First-principles data

## HfSr2O4 (space group P42/ncm), (110) surface
r2SCAN results
E_surf: 1.13 J/m²

## Cd31CmPTe23S8 (space group Cm)
r2SCAN+rVV10 results
ΔHf: -0.59 eV/atom

## OsIrSbTeSeS (space group Pc), (010) surface
r2SCAN+rVV10 results
E_surf: 1.13 J/m²

## HgCuPS4 (space group Pna21), (210) surface
r2SCAN results
E_surf: 0.23 J/m²

## Al6Zr3Ge (space group Cmmm)
r2SCAN results
volume per atom: 18.1 A^3/atom

## Li3Ba5Ag2Te5F5 (space group P-4)
HSE06 results
magnetic moment: 0.00 μB/atom

## CuY2Si (space group Amm2)
r2SCAN+rVV10 results
magnetic moment: 0.00 μB/atom

## wurtzite-derived CdGeN2
r2SCANh results
computed minimum direct energy gap: 2.18 eV
computed band-gap energy (incl. SOC): 2.18 eV
ρ: 6.80 g/cm^3
ΔE vs. competing phases: -3 meV atom⁻¹

## monoclinic MoO2 (space group P21/c)
r2SCAN results
volume per atom: 10.9 A^3/atom
experimental value: volume 10.83 Å³/atom (diffraction)

## Al2ZnTe4 (space group Pmn21)
a search for surface states (r2SCAN) results
computed energy range of the band gap covered by surface states: 0.00 eV
computed extension of filled surface states into the gap from the valence band edge: 0.00 eV
computed extent of unoccupied surface states into the band gap: 0.00 eV

## CdBaO2 (space group Pnma)
r2SCAN results
incompressibility: 93 GPa

## chalcopyrite BeSiAs2
r2SCAN results
static dielectric constant for point-charge screening: 10.6

## Na2LiBa4AgTe4F4 (space group P-4m2), (103) surface
r2SCAN+rVV10 results
E_surf: 0.55 J/m²

## TiCuGe (space group P-62m)
r2SCAN results
ΔHf: -0.46 eV/atom

## Pd3CsS4 (space group P6/mmm)
r2SCAN results
remark: the magnetic order is undecided
magnetic moment: 0.12 μB/atom

## Ir2Mg6O9 (space group P-31m)
r2SCAN results
rigidity modulus: 102 GPa
Young's modulus of elasticity: 256 GPa

## NaTi7V7O28S (space group P1)
r2SCAN+U results
volume per atom: 12.3 A^3/atom

## Al2CuIr (space group Fm-3m)
r2SCAN+rVV10 results
magnetic moment: 0.00 μB/atom

## MnPd15S16 (space group C2/m)
r2SCAN results
rigidity modulus: 31 GPa
Young's modulus of elasticity: 86 GPa

## Ga8Sn3O16 (space group P-3m1)
r2SCAN results
volume per atom: 13.5 A^3/atom

## Al2Ac (space group P6/mmm)
r2SCAN results
average formation energy E_f for a vacancy set: 2.28 eV

## SnTi9KSb10 (space group P6/mmm)
r2SCAN+rVV10 results
magnetic moment: 0.00 μB/atom

## PtGaSi (space group P4/nmm), (101) surface
r2SCAN results
E_vac − EF: 4.85 eV

## Sc4HC2SbO (space group P63mc)
r2SCAN results
ρ: 4.40 g/cm^3
ΔE vs. competing phases: 130 meV atom⁻¹
crystal binding energy relative to isolated atoms: 5.62 eV/atom
density of states at the Fermi level: 0.32 per eV per atom

## PbSrS2 (space group R-3m)
G0W0 with spin-orbit coupling results
computed energy band gap: 2.40 eV

## Bi6CaSr (space group Fm-3m)
r2SCAN+rVV10 results
ΔHf: -0.46 eV/atom

## half-Heusler MgNiSb (space group F-43m), (110) surface, no spin
r2SCAN results
E_vac − EF: 4.26 eV

## Pt4IrCo3 (space group P-3m1)
r2SCAN results
rigidity modulus: 70 GPa
Young's modulus of elasticity: 191 GPa

## Mg4Ta5C8 (space group Immm)
r2SCAN results
remark: the magnetic order is undecided
magnetic moment: 0.04 μB/atom

## GeAs (space group P63/m)
HSE06 results
computed minimum direct energy gap: 1.91 eV
experimental value: GeAs (monoclinic layered, C2/m): band gap 0.8 eV (single crystal, 77 K, scanning tunnelling spectroscopy)

## Tb4Ca5Ge10 (space group Amm2)
r2SCAN results
remark: 4f moments left out
largest atomic magnetic moment: 0.06 Bohr magnetons
μ_0M_s: 0.02 T
spin polarization ratio at the Fermi energy (absolute value): 1 %

## Zr8Tl2N7 (space group P-3m1)
r2SCAN+rVV10 results
ρ: 8.63 g/cm^3
ΔE vs. competing phases: 57 meV atom⁻¹
crystal binding energy relative to isolated atoms: 6.72 eV/atom
density of states at the Fermi level: 0.41 per eV per atom